Calculations on monoclinic SnTi₃O₈ in P2 with HSE06 yield a total magnetic moment per atom of 0.00 Bohr magnetons per atom.
Calculations on orthorhombic Ca₅PN₅ in Pbcm with r2SCAN yield a total magnetic moment per atom of 0.00 Bohr magnetons per atom.
Calculations on tetragonal WRh₂O₆ in P4₂/mnm with HSE06 yield a total magnetic moment per atom of 0.00 Bohr magnetons per atom.
With HSEsol, we obtain for GaSb-I a total magnetic moment per atom of 0.00 Bohr magnetons per atom.
Calculations on tetragonal AlZn₂AgS₄ in I4̄2m with r2SCAN yield a total magnetic moment per atom of 0.00 Bohr magnetons per atom.
Calculations on monoclinic Sn₂As₂Te₅ in Cm with r2SCAN+rVV10 yield a total magnetic moment per atom of 0.00 Bohr magnetons per atom.
With r2SCAN+U, we obtain for cubic CuLiK₂F₆ in Fm3̄m a total magnetic moment per atom of 0.00 Bohr magnetons per atom.
Calculations on tetragonal Cd₄CsP₃ in P4/mmm with r2SCAN+rVV10 yield a total magnetic moment per atom of 0.00 Bohr magnetons per atom.
Calculations on AgHgAsO4 in Fdd2 with r2SCAN yield a total magnetic moment per atom of 0.00 Bohr magnetons per atom.
With r2SCAN, we obtain for orthorhombic Al₃CuMn₂ in Cmmm (remark: the magnetic order is undecided) a total magnetic moment per atom of 0.00 Bohr magnetons per atom.
With r2SCAN, we obtain for cubic GaCoMnV in P4̄3m a total magnetic moment per atom of 0.01 Bohr magnetons per atom. When GaCoMnV (alloy, Fm-3m) is measured, the saturation moment per atom is 0.0925 μB (5 K, magnetization).
With r2SCAN+rVV10, we obtain for AgHg2GaSe2S2 in Cm a total magnetic moment per atom of 0.00 Bohr magnetons per atom.